Compound  Space group  Case  Method  Remark  Result  observed
Sr2Ca2Sb2O  Imm2  -  DFT-PBEsol  -  electron effective mass m* 0.20 m_e  -
monoclinic In3Ga2AlP6  C2  on the lattice of In3Ga2AlAs6  AM05  -  calculated min. direct gap 0.584 eV  -
tetragonal MnFePd3Ni3  P4mm  -1% biaxial strain in the (001) plane  DFT-PBEsol  -  unit-cell parameter a 3.688 Å; lattice parameter c 7.308 Å; density ρ 10.13 g/cm^3; ⟨dNN⟩ 2.515 Å; d_min(Ni–first shell) 2.428 Å; distance from nickel to the furthest atom in its first coordination sphere 2.608 Å  -
VReIr6  P-6m2  +1.5% biaxial strain in the (10-10) plane  DFT-PBE  -  density of states within about 0.2 eV of the Fermi energy 0.702 states/eV per atom; strain energy 13.49 meV per atom; average in-plane stress (tensile positive) 9.869 GPa  -
GeSi3  P-4m2  +3% biaxial strain in the (100) plane  MACE-MPA-0 (machine-learned potential)  without LO-TO splitting  top zone-centre optical mode 381 1/cm  Si0.75Ge0.25 (diamond-type random alloy, Fd-3m): highest zone-centre phonon = 502 cm⁻¹ (film, 300 K, Raman scattering)
trigonal Cu4Al3GaO8  P-3m1  -  BLYP+U  doubtful  harmonic average of the effective mass of holes over crystal directions 3.238 m_e  -
LaCeRu2Sn2  P-6m2  -  DFT-r2SCAN  doubtful: it includes the strain energy of another functional's geometry  ΔEf -0.42 eV per atom  -
HgSiCSe  -  isolated sheet, +1.5% biaxial strain in its plane  DFT-PBE  -  ⟨dNN⟩ 2.098 Å; vertical distance between the top and bottom atoms 3.251 Å; d_min(Hg–first shell) 2.273 Å; distance from mercury to the furthest atom in its first coordination sphere 2.273 Å  -